Computed values

| Compound | Symmetry | Case | Theory | Remark | Result | experiment |
|---|---|---|---|---|---|---|
| B2 TiPd | Pm-3m | - | PBE | - | density of electronic states g(E) within roughly 0.2 eV on either side of the Fermi level 1.562 states/eV per atom; mean Fermi velocity ⟨v_F⟩ 3.550 10⁵ m/s | - |
| monoclinic In5AlN6 | Cm | - | PBEsol | - | cell volume per atom 14.6 Å^3/atom | - |
| rhombohedral ReNa2Cl6 | R-3 | on the lattice of ReAg2Cl6 | rVV10 | - | magnetic moment per atom 0.33 Bohr magnetons per atom | - |
| tetragonal NbNiCo2 | P4/mmm | - | LDA | doubtful: it includes the strain energy of another functional's geometry | enthalpy of formation -0.26 eV atom⁻¹ | - |
| cubic Ba2ScNbSe6 | Fm-3m | - | PBE | - | calculated band gap 0.00 eV | - |
| Ta2N | P-3m1 | -3.6% uniaxial strain along [0001], other dimensions held | PBEsol | - | mean nearest-neighbour (NN) spacing 2.134 Å; minimum first-shell coordination distance d_min of Ta 2.134 Å; largest Ta–ligand distance in the first coordination shell 2.134 Å | - |
| cubic YTiO3 | Pm-3m | on the lattice of YAlO3 | PBEsol | - | density of electronic states g(E) within roughly 0.2 eV on either side of the Fermi level 0.301 states/eV per atom | - |
| cubic InBTeF4 | F-43m | - | PBE | - | enthalpy of formation -1.98 eV atom⁻¹ | - |
| SnCdSe2 | - | freestanding sheet, +1.5% uniaxial strain along a shortest lattice vector | r²SCAN | - | calculated smallest valence-to-conduction band gap at the same k-point 1.941 eV | - |
| trigonal Cs2PtC2 | P-3m1 | +1.5% uniaxial strain along [0001] | PBEsol | - | electron effective mass 0.35 m0 | - |
| CdZn3Te4 | P3m1 | -2.4% biaxial strain in the (0001) plane | PBE0@PBE | - | calculated smallest valence-to-conduction band gap at the same k-point 2.464 eV | - |
| orthorhombic Na3MnP2 | Ibam | - | PBE | - | largest atomic spin magnetic moment 2.670 μ_B | - |
| layered LiCoO2 | R-3m | -1.5% biaxial strain in the (11-20) plane | HSEsol | - | calculated smallest valence-to-conduction band gap at the same k-point 4.211 eV | - |
| cubic BaTiO3 | Pm-3m | started as Pmmm | PBE | - | cell volume per atom 13.1 Å^3/atom | volume 13.61 Å³/atom (diffraction) |
| corundum vanadium sesquioxide | - | - | LDA | - | magnetic moment per atom 0.42 Bohr magnetons per atom | - |
| orthorhombic TiNbSi4 | F222 | +1.6% uniaxial strain along [100] | PBEsol | - | calculated band gap 0.00 eV | - |
| 3C-germanium carbide | - | - | GW (G0W0@PBE) | - | calculated smallest valence-to-conduction band gap at the same k-point 3.875 eV | - |
| monoclinic RbAu3S2 | C2/m | - | PBE | - | unit-cell edge length a 20.68 Å; b 4.456 Å; unit cell dimension c 8.490 Å; mass density 6.881 g/cm³; mean nearest-neighbour (NN) spacing 2.510 Å; conventional unit-cell parameter β 113.9 degrees | - |
| monoclinic ordered Hf0.5Ti0.5O2 | Pc | -2.4% biaxial strain in the (001) plane | PET-OMat-S (machine-learned potential) | - | strain energy 13.57 meV per atom; avg. in-plane stress (+ = tension) -8.477 GPa | - |
| orthorhombic ordered Hf0.25Ti0.75Si2 | Amm2 | -1% biaxial strain in the (100) plane | PBE | - | cell volume per atom 14.7 Å^3/atom | - |
| monoclinic Pt7PdGeSi7 | Pm | - | rev-vdW-DF2 | - | density of electronic states g(E) within roughly 0.4 eV on either side of the Fermi level 0.275 states/eV per atom | - |
| trigonal ordered Cd2PbSe0.5S2.5 | P3m1 | - | PBEsol | - | min. optical phonon freq. at Γ (imag. as negative) -25.40 cm-1 | - |
| zinc blende cadmium sulfide | F-43m | - | PBE0@PBE | - | calculated band gap 2.75 eV | band gap 2.4 eV (sphalerite) |
| CoAu2Cu | C2/m | -1% biaxial strain in the (100) plane | PBEsol | - | unit-cell edge length a 8.726 Å; b 2.714 Å; unit cell dimension c 4.849 Å; mass density 15.15 g/cm³; mean nearest-neighbour (NN) spacing 2.660 Å; minimum first-shell coordination distance d_min of Cu 2.658 Å | - |
| NaMnSb | P4/nmm | - | PBEsol | - | unit-cell edge length a 4.315 Å; unit cell dimension c 7.407 Å; mass density 4.809 g/cm³; mean nearest-neighbour (NN) spacing 2.857 Å; minimum first-shell coordination distance d_min of Sb 2.686 Å; largest Sb–ligand distance in the first coordination shell 2.686 Å | a = 4.478, c = 7.557 Å (Cu2Sb type), density 4.39 g/cm³ (Cu2Sb type, measured density) |
| Sb2Se3 | - | sheet | PBEsol | - | calculated band gap 0.71 eV | - |
| alpha-ThSi2-type LaSi2 | I41/amd | +4.5% shear strain between [110] and [001] | r²SCAN | - | mean nearest-neighbour (NN) spacing 2.592 Å; minimum first-shell coordination distance d_min of Si 2.334 Å; largest Si–ligand distance in the first coordination shell 2.468 Å | - |
| GaAlAsSb | P3m1 | -1.5% biaxial strain in the (0001) plane, other dimensions held | PBE | - | mean nearest-neighbour (NN) spacing 2.528 Å; minimum first-shell coordination distance d_min of Sb 2.614 Å; largest Sb–ligand distance in the first coordination shell 2.673 Å | - |
| monoclinic ZrVC2 | C2/m | - | PET-OMat-S (machine-learned potential) | without LO-TO splitting | highest-frequency Γ mode without LO–TO splitting 723 cm-1 | - |
| hexagonal ordered Ta0.5Nb0.5C | P-6m2 | -0.8% biaxial strain in the (0001) plane | r2SCAN+SOC | - | calculated band gap 0.00 eV | - |
| monoclinic PtCo2NiB4 | Pm | - | LDA | doubtful: it includes the strain energy of another functional's geometry | enthalpy of formation -0.27 eV atom⁻¹ | - |
| cubic Ba6In2NF | Fm-3m | -1.2% uniaxial strain along [001] | PET-MAD-S 1.6 (machine-learned potential) | - | strain energy 0.699 meV per atom; applied uniaxial stress (σ > 0 for tension) -0.572 GPa | - |